Simulation summary

| Formula | Space group | System | Functional | Remark | Result | lab value |
|---|---|---|---|---|---|---|
| AgCdAlTe3 | C222 | - | DFT (r2SCAN) | - | crystal density 5.43 g/cm^3; energy above the convex hull of competing phases 15 meV atom⁻¹; cohesive energy per atom 2.86 eV atom⁻¹ | - |
| cubic titanium vanadium oxide (TiV2O7) | Pa-3 | - | DFT (r2SCAN) | - | enthalpy of formation -2.8 eV atom⁻¹ | - |
| rhombohedral La1 N3 O3 Sr1 Ta2 | R32 | (10-14) face | DFT (r2SCAN) | - | surface energy σ 1.5 J m⁻² | - |
| alpha-strontium metasilicate | - | gap: HSE06, wavelength: 589, thickness: 500 | r2SCAN with independent particles and HSE06's gap, at 589 nm | - | index of refraction at λ = 589 nm (if hν is below the direct bandgap) 1.62; optical birefringence at λ = 589 nm (provided ħω is below the direct bandgap) 0.027 | - |
| In3SbSe2 | I4/mmm | - | r2SCAN+rVV10 | - | average volume per atom 26 Å3/atom | - |
| LaNi3In6 | Pmmn | (102) surface, no spin | DFT (r2SCAN) | - | surface energy σ 1.1 J m⁻² | - |
| trigonal calcium magnesium zinc arsenide (CaMgZnAs2) | P3m1 | - | DFT (r2SCAN) | - | κ_L along the highest-κ direction at 300 K (r2SCAN, BTE) 4.81 W/mK | - |
| orthorhombic Sr-Ca-Rh compound SrCa2Rh | Cmcm | - | DFT (r2SCAN) | - | compression modulus 25 GPa | - |
| Ag2HgSiSe2S2 | C2 | carriers: holes, per-atom: 0.05 | DFT (r2SCAN) | the doped crystal may be unstable | r2SCAN T_c for p-type doping of 0.05 holes per atom 3.5 K; anisotropic T_c at a doping of 0.05 holes per atom (r2SCAN) 4.0 K; r2SCAN λ_ep at a hole doping of 0.05 h⁺/atom 0.935; ω_log (r2SCAN, 0.05 holes/atom) 5.5 meV | - |
| DyAgIn2 | I4/mmm | - | anisotropic Eliashberg theory in r2SCAN | - | superconducting transition temperature from anisotropic Eliashberg theory with the r2SCAN functional 0.0 K | - |
| MgFeCo | Imma | - | DFT (r2SCAN) | - | largest atom-resolved magnetic moment 2.82 μ_B; saturation magnetisation μ_0M_s 1.17 T; modulus of the electron spin polarization P(E_F) 45 %; lowest energy among non-FM spin configurations, referenced to FM 124 meV per magnetic atom | - |
| La2Ti2O7 | Cmc21 | - | r2SCAN+rVV10 | - | average volume per atom 13 Å3/atom | La2Ti2O7 (P21): volume 12.65 Å³/atom (diffraction) |
| orthorhombic F5 Fe4 O3 | Cmcm | - | Boltzmann equation in r2SCAN+U | - | κ_C/(κ_P + κ_C) at T = 300 K (r2SCAN+U phonon BTE) 12.49 %; r2SCAN+U average phonon linewidth-to-frequency ratio at 300 K 2.3 % | - |
| orthorhombic Ca1 Fe1 O1 Se1 | Pnma | - | DFT (r2SCAN) | - | average volume per atom 19 Å3/atom | - |
| tetragonal gallium vanadate | I-4 | - | r2SCAN+rVV10 | - | net magnetization 0.0 μB/atom | - |
| tetragonal Zr-Cu-Ga compound Zr4CuGa | P4/mcc | - | DFT (r2SCAN) | - | crystal density 6.96 g/cm^3; energy above the convex hull of competing phases 30 meV atom⁻¹; D(E_F) 0.97 per eV per atom | - |
| LuPdSn | P-62m | - | r2SCAN with the coupling to phonons | - | γ (r2SCAN) 3.33 mJ/(mol K²) | - |
| triclinic iron gallium oxide (Fe9Ga2O12) | P-1 | - | r2SCAN+U | - | enthalpy of formation -1.6 eV atom⁻¹ | - |
| monoclinic potassium indium telluride (K2In2Te3) | C2/m | - | r2SCAN+rVV10 | - | enthalpy of formation -0.9 eV atom⁻¹ | - |
| AgCdGaTe3 | C2221 | - | an optimally tuned hybrid (PBE-based, with a spin-orbit correction) | - | calculated lowest direct band gap minus fundamental band gap from the optimally tuned hybrid 0.00 eV | - |
| monoclinic Cd3 I3 P1 | Pm | - | r2SCANh, of the electrons alone, at long wavelengths | - | Δn 0.061; refraction index 2.207 | - |
| monoclinic F5 O1 Sn2 | C2/m | - | DFT (r2SCAN) | - | calculated band gap 2.5 eV | - |
| rhombohedral Bi2 S2 Te1 | R-3m | temperature: 600, bands: hse06, carriers: electrons, doping: 19 | r2SCAN's bands fitted to HSE06's (without spin-orbit coupling) | - | HSE06 band gap of the band structure used 1.73 eV | - |
| orthorhombic iron cobalt silicide (Fe14CoSi) | Cmmm | - | DFT (PBEsol) | - | mean spin polarisation of the phonon-limited current 43 %; largest phonon-limited transport spin polarisation along any direction 50 %; absolute value of the average spin polarisation of the phonon-limited current 43 %; ρ_ph(300 K) along the most conductive axis 18.77 μΩ-cm | - |
| monticellite (calcium magnesium orthosilicate) | - | temperature: 300 | hybrid DFT (HSE06) | - | component of the lattice thermal conductivity tensor along c at 300 K (DFT-HSE06, BTE) 6.71 W/mK | thermal conductivity 3.31 W/(m K) (polycrystal, 98.3% dense, 308 K, steady state on a machined disk) |
| tetragonal As1 Ge1 Te2 | P4/mmm | - | G0W0@r2SCAN | - | hot-electron lifetime at 2 eV (G0W0) 8.8 fs; G0W0 electron inelastic mean free path at 2 eV 14.0 nm; G0W0 electron inelastic mean free path at 5 eV 2.8 nm; G0W0 quasiparticle lifetime of holes 2 eV below the Fermi level 12.4 fs; hole IMFP at 2 eV (G0W0) 14.4 nm | - |
| ilmenite CoMnO3 | - | - | PBEsol+DMFT at 600 K with no U on the anions | - | photon energy at α = 5 × 10⁴ cm⁻¹ for an insulator in DMFT 1.7 eV; DMFT absorption coefficient at 5000 nm 0.0 per μm; 5000 nm optical reflectivity within DMFT 21 %; energy gap of the paramagnetic phase in the DMFT optical-response calculation 1.6 eV; α_sol (200 nm insulator film, DMFT) 50 % | - |
| monoclinic yttrium iridium selenide (Y6IrSe5) | C2/m | - | r2SCAN+rVV10 | - | compression modulus 68 GPa | - |
| rhombohedral Ag1 As1 O3 | R-3 | (11-20) face | DFT (r2SCAN) | - | surface energy σ 0.5 J m⁻² | - |
| Zr3Ru4In | Im-3m | - | r2SCAN, for its lowest face | - | surface energy γ 2.22 J m⁻²; work function Φ 4.41 eV | - |
| monoclinic Ge1 Na2 O4 Zn1 | Pc | - | Boltzmann equation in r2SCAN | - | coherence fraction κ_C/(κ_P + κ_C) at 300 K from r2SCAN BTE calculations 5.52 %; lattice thermal conductivity anisotropy ratio κ_max/κ_min at 300 K (BTE, r2SCAN) 1.51; lattice thermal conductivity along the least conductive direction at 300 K (BTE, r2SCAN) 5.07 W/mK; mean relative phonon linewidth at 300 K (BTE, r2SCAN) 2.23 %; Tr(κ_L)/3 (r2SCAN, T = 300 K) 6.48 W/mK | - |
| HfTiN2 | P4/mmm | - | DFT (r2SCAN) | - | compression modulus 283 GPa | - |